Calculated properties

We ran MS-B86bl on BaIn$_6$AlGa (P4mm) and found that its volume is 26.4 Å³/atom. We ran GGA-PBEsol on ordered Sn$_{0.2}$Ge$_{0.8}$S$_{0.8}$Te$_{0.2}$ (R3m) and found that its volume is 21.5 Å³/atom. As measured, CdSiO3 (P21/c) has a volume of 12.62 Å³/atom (293 K, diffraction). We ran r2SCAN meta-GGA on CdSiO$_3$ (R$\bar{3}$) and found that its volume is 10.4 Å³/atom. When Hf$_6$AlAs$_2$ (P$\bar{6}$2m) is calculated with HSE06 hybrid DFT, the volume is 19.5 Å³/atom. When ordered Mg$_{0.2}$Zn$_{0.8}$Se$_{0.8}$Te$_{0.2}$ (C2) is calculated with GGA-PBEsol (remark: doubtful: it relaxed to a cell whose proportions differ from the given one's by over 8%), the volume is 24.1 Å³/atom. We ran MACE-MPA-0 (machine-learned potential) on ordered Mg$_{0.5}$Zn$_{0.5}$Si$_{0.5}$Ge$_{0.5}$O$_3$ (Cm) and found that its volume is 9.1 Å³/atom. We ran r2SCAN meta-GGA on ordered Ca$_{0.5}$Sr$_{0.5}$Cd (R3m) and found that its volume is 35.8 Å³/atom. When Ba2NiBiO6 (I4/mmm) is calculated with GGA-PBEsol, the volume is 13.5 Å³/atom. When V$_3$W$_3$Ge$_2$ (R32) is calculated with PET-OMat-S (machine-learned potential), the volume is 14.5 Å³/atom. We ran r2SCAN meta-GGA on CrMo$_3$B$_4$ (Cm) and found that its volume is 9.9 Å³/atom. We ran r2SCAN meta-GGA on PtAuAg$_2$ (Pmm2) and found that its volume is 16.7 Å³/atom. When Sr$_6$Rh$_2$Ag (P$\bar{3}$1m) is calculated with r2SCAN meta-GGA, the volume is 38.9 Å³/atom. When Rb$_6$TeSe$_5$ (P31m) is calculated with GGA-PBEsol, the volume is 38.7 Å³/atom. We ran HSE06+D3 on AlSF (P3m1) and found that its volume is 19.3 Å³/atom. We ran rev-vdW-DF2 on 1T-NbS$_2$ (P$\bar{3}$m1) and found that its volume is 18.9 Å³/atom. We ran PET-OMat-S (machine-learned potential) on InGaAlSb$_3$ (Amm2) and found that its volume is 25.6 Å³/atom. We ran BEEF-vdW on Cd3Zn3S4Se2 (Cm) and found that its volume is 24.5 Å³/atom. We ran HISS on RuSnPb (Ima2) and found that its volume is 20.0 Å³/atom. We ran r2SCAN meta-GGA on Ni$_3$In (Pm$\bar{3}$m) and found that its volume is 12.7 Å³/atom. We ran Stillinger-Weber (force field) on ordered Cd$_{0.5}$Hg$_{0.5}$S (Cmmm) and found that its volume is 27.2 Å³/atom. We ran HSE06 hybrid DFT on InAl2B2As5 (Cm) and found that its volume is 19.7 Å³/atom. Experimentally, NbPt3 (P21/m) has a volume of 15.35 Å³/atom (diffraction). We ran GGA-PBEsol on D0a NbPt$_3$ and found that its volume is 15.4 Å³/atom. We ran HSE06 hybrid DFT on AgInTeSe (I212121) and found that its volume is 31.1 Å³/atom. When TaZn (P4/nmm) is calculated with HSE06 hybrid DFT, the volume is 17.0 Å³/atom.